{"compound": "CrNbTe₄", "space_group": "P2/m, No. 10", "system": "with the lattice vectors of CrVTe₄", "method": "rev-vdW-DF2", "density of states within about 0.2 eV of the Fermi level [states/eV per atom]": 0.558, "spin polarisation near the Fermi level [%]": 2.03, "largest spin moment on one atom [μB]": 2.621}
{"compound": "Ta₂W₃Re", "space_group": "Cmm2, No. 35", "method": "PBEsol", "density of states within about 0.2 eV of the Fermi level [states/eV per atom]": 0.528}
{"compound": "Co₂PdNi", "space_group": "P2₁/m, No. 11", "method": "optB88-vdW", "density of states within about 0.2 eV of the Fermi level [states/eV per atom]": 1.121, "spin polarisation near the Fermi level [%]": -73.94, "largest spin moment on one atom [μB]": 1.725}
{"compound": "RuNiAl2", "space_group": "Cmmm", "system": "+2% uniaxial strain along [100]", "method": "r²SCAN", "density of states within about 0.2 eV of the Fermi level [states/eV per atom]": 0.221}
{"compound": "ordered Hf₀.₅Ti₀.₅W₂", "space_group": "F4̄3m, No. 216", "system": "strained +4.5% in shear between [001] and [110]", "method": "r²SCAN", "density of states within about 0.2 eV of the Fermi level [states/eV per atom]": 0.385, "energy relative to the unstrained cell [meV/atom]": 11.90, "shear stress [GPa]": 4.867}
{"compound": "L12 Fe₃Ge", "system": "[110] axis strained by -1.5%, remaining dimensions unchanged", "method": "PBE", "density of states within about 0.2 eV of the Fermi level [states/eV per atom]": 0.714, "mean Fermi velocity [10⁵ m/s]": 2.441, "spin polarisation near the Fermi level [%]": -63.21, "largest spin moment on one atom [μB]": 2.129, "experiment": "unstrained Fe3Ge (Pm-3m): ordered moment = 2.2 μB (for Fe, by magnetisation measurements)"}
{"compound": "TaVS₅", "space_group": "Pm, No. 6", "system": "at 5 GPa", "method": "LDA", "density of states within about 0.2 eV of the Fermi level [states/eV per atom]": 0.405}
{"compound": "LiOsO3", "space_group": "R-3c", "system": "+1.5% biaxial strain in the (0001) plane", "method": "RPBE", "density of states within about 0.2 eV of the Fermi level [states/eV per atom]": 0.526}
{"compound": "MnFe₃", "space_group": "Pm3̄m, No. 221", "system": "under biaxial strain of +0.5% in the (001) plane", "method": "PBE", "remark": "doubtful", "density of states within about 0.2 eV of the Fermi level [states/eV per atom]": 1.674, "mean Fermi velocity [10⁵ m/s]": 2.656, "energy relative to the unstrained cell [meV/atom]": 0.749, "mean in-plane stress, positive in tension [GPa]": 1.958}
{"compound": "CoCrS2Br2", "system": "sheet", "method": "PBEsol", "density of states within about 0.2 eV of the Fermi level [states/eV per atom]": 0.219, "spin polarisation near the Fermi level [%]": 31.03, "largest spin moment on one atom [μB]": 2.604}
{"compound": "PdGa₂Si₂", "space_group": "P3̄m1, No. 164", "method": "LDA", "density of states within about 0.2 eV of the Fermi level [states/eV per atom]": 0.265}
{"compound": "SiWS5", "space_group": "I4mm", "method": "PBEsol", "density of states within about 0.2 eV of the Fermi level [states/eV per atom]": 0.453}
{"compound": "Cu₃Te₂", "space_group": "P4mm, No. 99", "system": "under biaxial strain of +3% in the (001) plane", "method": "PBEsol", "density of states within about 0.2 eV of the Fermi level [states/eV per atom]": 0.435, "energy relative to the unstrained cell [meV/atom]": 9.732, "mean in-plane stress, positive in tension [GPa]": 2.691}
{"compound": "Pb₂ZrRuO₆", "space_group": "I4mm, No. 107", "method": "WC", "density of states within about 0.2 eV of the Fermi level [states/eV per atom]": 0.316, "spin polarisation near the Fermi level [%]": -68.69, "largest spin moment on one atom [μB]": 1.228}
{"compound": "W₃GaN", "space_group": "Pm3̄m, No. 221", "system": "with the lattice vectors of Cr₃GaN", "method": "PBE", "density of states within about 0.2 eV of the Fermi level [states/eV per atom]": 0.379}
{"compound": "NiRu3Al3", "space_group": "Cm", "system": "on the lattice of NiCu3Al3", "method": "LDA", "density of states within about 0.2 eV of the Fermi level [states/eV per atom]": 0.683}
{"compound": "Fe2Co2PdNi", "space_group": "P4/mmm", "method": "AM05", "density of states within about 0.2 eV of the Fermi level [states/eV per atom]": 0.984, "spin polarisation near the Fermi level [%]": -70.08, "largest spin moment on one atom [μB]": 2.735}
{"compound": "RuCoNi", "space_group": "I4mm, No. 107", "method": "WC", "density of states within about 0.2 eV of the Fermi level [states/eV per atom]": 1.428, "mean Fermi velocity [10⁵ m/s]": 2.973, "spin polarisation near the Fermi level [%]": -3.85, "largest spin moment on one atom [μB]": 0.851}
{"compound": "AgBiSe2", "space_group": "P4/mmm", "method": "PBE", "density of states within about 0.2 eV of the Fermi level [states/eV per atom]": 0.260}
{"compound": "Cu₄In₃Sn", "space_group": "Pmm2, No. 25", "system": "[100] axis strained by +2%, remaining dimensions unchanged", "method": "PBE", "density of states within about 0.2 eV of the Fermi level [states/eV per atom]": 0.347, "energy relative to the unstrained cell [meV/atom]": 1.692, "uniaxial stress, positive in tension [GPa]": 1.513}
{"compound": "Ti₄In₂CN", "space_group": "P3̄m1, No. 164", "system": "uniaxial strain ε = +3% along [112̄0]", "method": "PBEsol", "density of states within about 0.2 eV of the Fermi level [states/eV per atom]": 0.387, "energy relative to the unstrained cell [meV/atom]": 9.548, "uniaxial stress, positive in tension [GPa]": 7.168}
{"compound": "Cu2IrAg", "space_group": "C2/m", "method": "PBE", "density of states within about 0.2 eV of the Fermi level [states/eV per atom]": 0.656, "mean Fermi velocity [10⁵ m/s]": 4.021}
{"compound": "Sr₂FeVO₆", "space_group": "P4/mmm, No. 123", "method": "PBE", "density of states within about 0.2 eV of the Fermi level [states/eV per atom]": 0.271, "spin polarisation near the Fermi level [%]": -33.50, "largest spin moment on one atom [μB]": 2.679}
{"compound": "ordered Cs₀.₅Rb₀.₅", "space_group": "P4/mmm, No. 123", "system": "under biaxial strain of +2% in the (100) plane", "method": "PBE", "density of states within about 0.2 eV of the Fermi level [states/eV per atom]": 0.993, "mean Fermi velocity [10⁵ m/s]": 4.625, "energy relative to the unstrained cell [meV/atom]": 1.450, "mean in-plane stress, positive in tension [GPa]": 0.101}